First-principles data

[r²SCAN] Sc6Al2BO (Fm-3m): volume = 18.2 Å^3/atom
[PET-OMat-S (machine-learned potential)] SnNiGe (F-43m): volume = 18.2 Å^3/atom
[GGA-PBEsol] Cu5LaF8 (I-4m2) (remark: doubtful: two programs disagree under PBEsol): volume = 15.0 Å^3/atom
[r²SCAN] ZnCdBeS3 (Cm): volume = 19.3 Å^3/atom
[MACE-MPA-0 (machine-learned potential)] AlGa3N2P2 (P3m1): volume = 16.2 Å^3/atom
[SevenNet-0 (machine-learned potential)] TlCu2BSe4 (I-4): volume = 21.7 Å^3/atom
[AM05] GaAl3Mn4Ge4 (I4mm): volume = 14.4 Å^3/atom
[PBEsol+D3(BJ)] AgLaBaS3 (Cmcm): volume = 24.1 Å^3/atom
[mBEEF] CoMn (Pmma), (001)-plane biaxial strain: +1%: volume = 10.0 Å^3/atom
[HSE] LiZrBi (P4/nmm): volume = 24.7 Å^3/atom
[LDA] hexagonal zinc telluride (P63mc), -1.5% strain applied along the [11-20] axis: volume = 26.5 Å^3/atom [observed: unstrained ZnTe (P63mc): volume = 27.59 Å³/atom (diffraction)]
[GGA-PBEsol] ZrScMg (P4/nmm): volume = 22.6 Å^3/atom
[r²SCAN] PbSn2Fe3 (P-6m2): volume = 19.2 Å^3/atom
[GGA-PBEsol] triclinic magnesium pyrovanadate: volume = 12.1 Å^3/atom [observed: volume = 12.13 Å³/atom (diffraction)]
[r²SCAN] Sn5S2Se2Te (R3m), (10-10)-plane biaxial strain: +2.4%: volume = 28.5 Å^3/atom
[r²SCAN] MnCoAl4 (P4/mmm): volume = 12.8 Å^3/atom
[HSE12s] Au2LaSrP2 (P-3m1), -3.6% strain applied along the [11-20] axis: volume = 22.5 Å^3/atom
[r²SCAN] BaB2SnO6 (R-3): volume = 12.9 Å^3/atom
[HSE] Au5Pt (Cmmm): volume = 17.1 Å^3/atom
[r²SCAN] AlAuSe2 (R-3m): volume = 22.9 Å^3/atom
[HISS+SOC] Zr3SnCGe3 (P3m1): volume = 20.6 Å^3/atom
[GGA-PBEsol] SnZrBa2O6 (Fm-3m), at 4 GPa: volume = 14.0 Å^3/atom
[r²SCAN] GaTi2P (Cmcm): volume = 16.0 Å^3/atom
[HSE] AgSrSi3 (I4mm): volume = 19.7 Å^3/atom
[r²SCAN] Pt2ZnSi2 (C2/m): volume = 16.1 Å^3/atom
[r²SCAN] YLa3S6 (P3m1): volume = 26.1 Å^3/atom
[HSE06+D3] chlorine (Cmce), at 4 GPa: volume = 22.7 Å^3/atom [observed: Cl (Cmce) at ambient pressure: volume = 29.05 Å³/atom (diffraction)]
[GGA-PBEsol] Ti2IrSi5 (C222): volume = 13.5 Å^3/atom
[HSE] BeHg2MgTe4 (P-4m2): volume = 31.3 Å^3/atom
[LDA] RuRhAl2 (P4/mmm): volume = 12.9 Å^3/atom
[SG4] Zr3HfB4 (Cm): volume = 13.1 Å^3/atom
[GGA-PBEsol] CdNaRbO2 (C2/m): volume = 18.3 Å^3/atom